Calculated properties

tetragonal WSi2 in I4/mmm, neutral Si-on-W antisite, 27-atom cell; revPBE; density of states N(E) averaged over approximately E_F ± 0.4 eV 0.223 states/eV per atom
NbTaVC₃ in Imm2; PBEsol; lattice constant a 3.079 Å; b 4.368 Å; unit-cell edge length c 9.218 Å; mass per unit volume 9.666 g/cm³; mean nearest-neighbour (NN) spacing 2.152 Å; shortest interatomic contact 2.133 Å
alpha-bismuth, (0001) surface, 3.9 Å slab; r²SCAN; mean nearest-neighbour (NN) spacing 3.083 Å; slab thickness between the outermost nuclei 1.629 Å; shortest interatomic contact 3.083 Å
Y3CdGaS7 in P63; LDA; calculated VBM–CBM gap 1.94 eV
KSnP in P63mc, neutral P vacancy, 24-atom cell, from the pure elements; r²SCAN (remark: doubtful); energy of formation 1.98 eV
BaSrZnAs2 in P3m1, (11-20) surface, 8.7 Å film; PBE+D3(BJ); valence band maximum below the vacuum level 3.68 eV
matlockite-type bismuth oxyiodide; PBE+D3(BJ); calculated VBM–CBM gap 1.61 eV [observed: band gap = 1.8 eV (PbFCl type, approximate)]
β-AlGaO₃, (001) surface, 11.0 Å slab; LDA; calculated smallest direct gap 1.720 eV [observed: AlGaO3 (alloy, R-3c): band gap = 6.45 eV (film, XPS energy-loss onset)]
Y4Ti3SnO14 in R-3m; PBEsol; ΔH_f -3.24 eV per atom
Zn₄MgS₅, film with its surfaces parallel to the (112̄0) planes, with a thickness of about 8 Å, orientation given in the ordered crystal's own axes; r²SCAN; electron affinity (EA) 3.28 eV
AlIn₂P₂Sb in I4mm, (100) surface, 5.6 Å slab; PBE; calculated VBM–CBM gap 0.00 eV
WZrS₄ in P6̄m2, vanadium at the Zr position, 1 in every 4 substituted; LDA (remark: doubtful: it includes the strain energy of another functional's geometry); substitutional energy 1.09 eV
CrNbS4 in P-6m2, Co substituting for Cr, 1 in 4; optB86b-vdW (remark: doubtful: it includes the strain energy of another functional's geometry); substitutional energy 1.91 eV
Hf₂SSeTe₂ in P3m1, P at the S position, 1 in every 4 substituted; SevenNet-0 (machine-learned potential) (remark: doubtful: it includes the strain energy of another functional's geometry); substitutional energy 1.86 eV
ZnK₄PAs in R3m, neutral Zn vacancy, relative to the pure elements, supercell of 28 atoms; LDA (remark: doubtful: it includes the strain energy of another functional's geometry); energy of formation 1.73 eV
NiFe₃B₂ in Fmm2, (110) surface, 3.6 Å slab; PBEsol; surface energy 2.82 J m⁻²
TaWMo in I4mm, Nb substituting for Ta, 1 in 9; r²SCAN; substitutional energy 0.20 eV
Al₂Ga₃PAs₄ in R3m; r²SCAN; ΔH_f -0.54 eV per atom
wurtzite AlN in P63mc, (11-20) surface, 9.3 Å film; PBEsol; mean nearest-neighbour (NN) spacing 1.850 Å; slab thickness between the outermost nuclei 7.802 Å; shortest interatomic contact 1.797 Å
Ge6Si in Cm, B substituting for Si (site 2 of 2), 1 in 6; PBE; lattice constant a 6.955 Å; b 4.012 Å; unit-cell edge length c 23.05 Å; mean distance between the dopant and its 4 nearest neighbours 2.176 Å; relative variation of the volume per atom -2.466 %
In₂AlScO₆ in R3; PBEsol; ΔH_f -2.44 eV per atom
Al3Pb in Pm-3m; PBE (remark: doubtful); density of states N(E) averaged over approximately E_F ± 0.4 eV 0.480 states/eV per atom
Pb₂Ge₂TeSe₃ in Cm; LDA; K_0 47 GPa
Nb2S3Te in Pmn21, neutral Nb vacancy (5-fold site), 24-atom cell; PBE+D3(BJ); average nearest-neighbor outward relaxation at the defect site -0.102 Å; maximum host-atom displacement Δr_max 1.393 Å
hafnium carbide, film with its surfaces parallel to the (001) planes, around 12 angstroms thick, outermost hafnium swapped out for tungsten; WC; electron work function 4.09 eV
PbSc₃ in I4/mmm, (100) surface, 6.5 Å slab; rVV10 (remark: doubtful: it includes the strain energy of another functional's geometry); surface energy 1.22 J m⁻²
TiSi₂O₆ in C2, P at the O position (site 3 of 3), doped with 4.17% phosphorus; PBE; lattice constant a 9.651 Å; b 5.062 Å; unit-cell edge length c 5.848 Å; mean distance between the dopant and its 2 nearest neighbours 2.318 Å; relative variation of the volume per atom 3.115 %
pyrite-type SnO2 in Pa-3, (001) surface, 10.2 Å film; PBEsol; electron affinity (EA) 6.68 eV [observed: SnO2 (P42/mnm): electron affinity = 4.45 eV]
molybdenum mononitride in P6₃/mmc, C at the N position, 1 in every 16 substituted; r²SCAN; substitutional energy 0.37 eV
HgLi in R3̄m, neutral N interstitial defect, 32-atom supercell; PBEsol; density of states N(E) averaged over approximately E_F ± 0.4 eV 0.298 states/eV per atom
GeSnO₄ in Cmmm, (010) surface, 6.6 Å slab; HSE06@PBE; electron affinity (EA) 6.19 eV
SnSiO₄ in C222₁; PBE; K_0 13 GPa